Simulation summary

crystal  symmetry  case  theory  remark  cell volume per atom [Å³/atom]  observed
Ga4Al3PAs6  R3m  +1.5% uniaxial strain along [0001]  DFT-r2SCAN  -  22.7  -
ZnO (zinc monoxide)  -  +2% strain applied along the [112̄0] axis  DFT-HSE06  -  12.0  unstrained ZnO (P63mc): volume 11.90 Å³/atom (298 K, diffraction)
monoclinic MgPbS₂  C2/m  -  MS1  -  22.2  -
orthorhombic SbO₂At  Cmcm  biaxial ε_∥ = +1%, (001) plane  optB88-vdW  doubtful: it relaxed to a cell whose proportions differ from the given one's by over 8%  24.2  -
orthorhombic GaCl (gallium(I) chloride)  Cmcm  -  HSE06+D3(BJ)  doubtful: it relaxed to a cell whose proportions differ from the given one's by over 8%  25.2  -
rhombohedral Sc₂LiCuO₄  R3̄m  (1+1) SL  DFT-HSE06  -  12.7  -
monoclinic CaAs₂  P2₁/m  -  DFT-HSE06  -  23.1  -
monoclinic Ba₂N₂Cl  C2/c  -  HISS  -  23.4  -
tetragonal Ti₄TaIr₃  I4/mmm  -  DFT-PBEsol  -  14.9  -
tetragonal V₄IrAu  P4/mmm  -  PET-OMat-S (machine-learned potential)  -  14.4  -
gamma-Si3N4  Fd-3m  -  SCAN  -  8.2  Si3N4 (P63/m): volume 10.39 Å³/atom (200 K, diffraction)
rhombohedral In₃Al₂P₂Sb₃  R3m  -  PET-OMAD-S (machine-learned potential)  -  28.5  -